Simulation summary

Within r2SCAN+rVV10, Ni2Te4I (R-3m) is found to have a cell volume per atom of 24.4 Å³ per atom.
Y2ScGa3O9 (P63cm) was studied in DFT-HSE06, where its cell volume per atom equals 11.8 Å³ per atom.
MgRh6Si4 (P-6m2) was studied in DFT-r2SCAN, where its cell volume per atom equals 14.0 Å³ per atom.
Within DFT-HSE06, FeSb2O6 (P42/mnm) is found to have a cell volume per atom of 11.4 Å³ per atom.
Within r2SCAN+rVV10, Bi2Te3-type In2Te3 is found to have a cell volume per atom of 30.9 Å³ per atom. When In2Te3 (F-43m) is measured, the volume is 35.18 Å³/atom (diffraction).
Li2HgSiO4 (I-42m) was studied in DFT-r2SCAN, where its cell volume per atom equals 11.1 Å³ per atom.
Cd3V2O8 (Pmc21) was studied in DFT-r2SCAN, where its cell volume per atom equals 14.0 Å³ per atom.
Al15Ge16VO48 (P312) was studied in DFT-r2SCAN, where its cell volume per atom equals 11.7 Å³ per atom.
SiC3P4O12N8H20 (P1) was studied in HSE06+D3, where its cell volume per atom equals 9.6 Å³ per atom.
Within DFT-r2SCAN, antiperovskite Co3ZnN is found to have a cell volume per atom of 10.3 Å³ per atom.
TaRhGa (P63/mmc) was studied in DFT-r2SCAN, where its cell volume per atom equals 15.1 Å³ per atom.
luzonite-type InGa3P4 (P-43m) was studied in r2SCAN+rVV10, where its cell volume per atom equals 21.4 Å³ per atom.
12R-Rb2LiFeF6 (R-3m) was studied in r2SCAN+U, where its cell volume per atom equals 14.2 Å³ per atom. Experimentally, it has a volume of 14.37 Å³/atom (diffraction).
Within r2SCAN+rVV10, Al2SbAs (I-42d) is found to have a cell volume per atom of 25.8 Å³ per atom.
CuGaO2 (Pna21) was studied in DFT-r2SCAN, where its cell volume per atom equals 11.9 Å³ per atom. Experiment gives CuGaO2 (Pna21) a volume of 11.90 Å³/atom (293 K, diffraction).
Within r2SCAN+U, rhombohedral LaFeO3 (R-3c) is found to have a cell volume per atom of 12.2 Å³ per atom. Measurements on LaFeO3 (Pnma) find a volume of 12.10 Å³/atom (50 K, diffraction).
hexagonal Bi2Ge2Te5 (P-3m1) was studied in r2SCAN+rVV10, where its cell volume per atom equals 31.1 Å³ per atom.
Within DFT-r2SCAN, KU2O6 (Fm-3m) is found to have a cell volume per atom of 16.8 Å³ per atom.
Lu15BiV16O64 (I-4m2) was studied in DFT-r2SCAN, where its cell volume per atom equals 12.8 Å³ per atom.
Within DFT-r2SCAN, LaPdIn4 (Cmcm) is found to have a cell volume per atom of 24.1 Å³ per atom.
Pt9Ag17As (R3m) was studied in DFT-PBEsol, where its cell volume per atom equals 16.0 Å³ per atom.
K3Nb(O2)4 (I-42m) was studied in r2SCAN+rVV10, where its cell volume per atom equals 14.6 Å³ per atom.
Within DFT-r2SCAN, PbPdO2 (Imma) is found to have a cell volume per atom of 15.2 Å³ per atom. Measurements on PbPdO2 (Imma) find a volume of 15.05 Å³/atom (diffraction).
Within DFT-r2SCAN, Mg3NiO4 (Pm-3m) is found to have a cell volume per atom of 9.2 Å³ per atom.